Calculated properties

* NiPdSi₂ (space group P2₁/m): SevenNet-0 (machine-learned potential) bulk modulus K 156 GPa
* zinc-blende CdSe (space group F-43m): GGA-PBE calculated min. direct gap 0.560 eV [experimental value: band gap 1.7 eV (zincblende, 300 K)]
* Ba₄VOs₂O₁₂ (space group R-3m): PBE+U net spin moment 0.05 μB per atom
* Ca₃TiCAs₂ (space group P-6m2): GGA-PBEsol (remark: not the ground state) net spin moment 0.17 μB per atom
* ordered Cd₀.₂Hg₀.₄Zn₀.₄Te (space group Imm2): r2SCANh calculated min. direct gap 1.073 eV
* cubic BaZrO3 (space group Pm-3m), started as R3m: GW (G0W0@PBE) calculated band gap 4.51 eV [experimental value: band gap 5.0 eV (perovskite, powder, optical spectroscopy)]
* ordered Mg₀.₅Zn₀.₅GeO₃ (space group R3): MACE-MPA-0+D3(BJ) (machine-learned potential) elastic stiffness constant C44 55.64 GPa, ν (Hill average) 0.300, longitudinal sound velocity v_l (polycrystalline) 7.100 km s⁻¹, v_t (polycrystal) 3.793 km s⁻¹, Debye temperature from elastic wave velocities 585.8 K
* ordered Hf₀.₂₅Ti₀.₇₅Si₀.₇₅Ge₀.₂₅ (space group Pm), +1% uniaxial deformation along [001]: GGA-PBE lattice parameter a 5.097 Å, lattice parameter b 3.694 Å, c lattice constant 6.758 Å, ρ 6.250 g/cm^3, average nearest-neighbor distance 2.536 Å, shortest Si–neighbor distance in the first coordination shell 2.416 Å
* GeSc₂S₄ (space group I-4m2): GGA-PBE formation energy from the elements -1.34 eV per atom
* PtRu₂ (space group P-3m1): GGA-PBE average DOS within approximately ±0.2 eV of the Fermi level 1.031 states/eV per atom, avg. Fermi velocity v_F 5.209 10⁵ m/s
* double perovskite Ba₂CdOsO₆, P = 3 GPa: DFT-LDA net spin moment 0.17 μB per atom
* MnCoPt (space group I4mm), +1.5% (100) biaxial strain, out-of-plane dimension fixed: GGA-PBEsol average nearest-neighbor distance 2.499 Å, shortest Pt–neighbor distance in the first coordination shell 2.618 Å, distance from platinum to the furthest atom in its first coordination sphere 2.966 Å